CaAg2P2 (space group I4/mmm) / r2SCAN / plasma frequency 3.28 eV / rms Fermi velocity 4.32 ×10⁵ m/s / resistivity times mean free path 22.3 ×10⁻¹⁶ Ω m² / lowest plasma frequency 2.82 eV / highest plasma frequency 4.06 eV / resistivity times mean free path along best axis 13.0 ×10⁻¹⁶ Ω m²
HfMn6Ga2Sn4 (space group P6/mmm) / r2SCAN / site moments (Hf) -0.41 μB / site moments (Mn) 3.61 μB / site moments (Ga) -0.12 μB
HfCu₇Al₅ (space group Imm2) / r2SCAN / colour CIELAB (L*) 81 / colour CIELAB (a*) 1 / colour CIELAB (b*) 2 / colour CIELAB (C*) 2
Ba₂Au₅Si₂ (space group P4/mmm) / r2SCAN / mean Bader basin volume (Ba) 27.6 Å³ / mean Bader basin volume (Au) 30.9 Å³ / mean Bader basin volume (Si) 14.4 Å³
LaPd3Ga9 (space group C2/m) / r2SCAN / interband ε2 (0.5 eV) 122 / interband ε2 (0.75 eV) 77 / interband ε2 (1 eV) 56 / interband ε2 (1.25 eV) 44 / interband ε2 (1.5 eV) 39 / interband ε2 (2 eV) 28
RaCuFeF₇ (space group C2) / r²SCAN+U / hole mass (along b) 6.6 m_e / hole mass (along c) 14 m_e
LiSiSe₂ (space group P-1) / r2SCAN / mean Bader basin volume (Li) 4.1 Å³ / mean Bader basin volume (Si) 10.8 Å³ / mean Bader basin volume (Se) 37.9 Å³
La₂Re₃B₇ (space group Pcca) / r2SCAN / volume 12.7 Å³ per atom [expt.: volume = 12.64 Å³/atom (diffraction)]
TbRuAsO (space group P4/nmm) / r2SCAN / interband ε2 (3 eV) 11 / interband ε2 (5 eV) 5.3
LaPrO2Te (space group I4mm) / r2SCAN / electron density of states mass 5.4 m_e / effective density of conduction states at 300 K 3.2e+20 per cm³ / distance to the next conduction band 1.00 eV / hole mass 0.56 m_e / hole density of states mass 3.0 m_e / effective density of valence states at 300 K 1.3e+20 per cm³
ZrS₂I₂ (space group P-1) / r²SCAN + spin-orbit coupling / valence spin splitting 0.00 meV / valence spin splitting coefficient α 0.00 eV Å / conduction spin splitting 0.00 meV / conduction spin splitting coefficient α 0.00 eV Å
Ni₂IrAu (space group P4/mmm) / r2SCAN / mean Bader charge (Ni) 0.32 e / mean Bader charge (Ir) -0.32 e / mean Bader charge (Au) -0.32 e
Sc₄Co₂RuGa (space group R-3m) / r2SCAN / volume 16.7 Å³ per atom
NiPuCl₆ (space group C2/m) / r²SCAN+U+rVV10 / hole density of states mass 4.2 m_e / effective density of valence states at 300 K 2.2e+20 per cm³ / distance to the next valence band of its spin 0.22 eV
MnRhPd6 (space group C2/m) / r2SCAN / elastic constant (C46) -1.1 GPa
Ba₄Au₃Al (space group Pmm2) / r2SCAN / interband ε2 (3 eV) 5.6 / interband ε2 (5 eV) 5.7